According to r²SCAN, cubic Ba4Ag3Ge20 [Pm-3n] has a cell volume per atom of 23.9 Å³/atom. In the lab, it shows a volume of 23.59 Å³/atom (diffraction).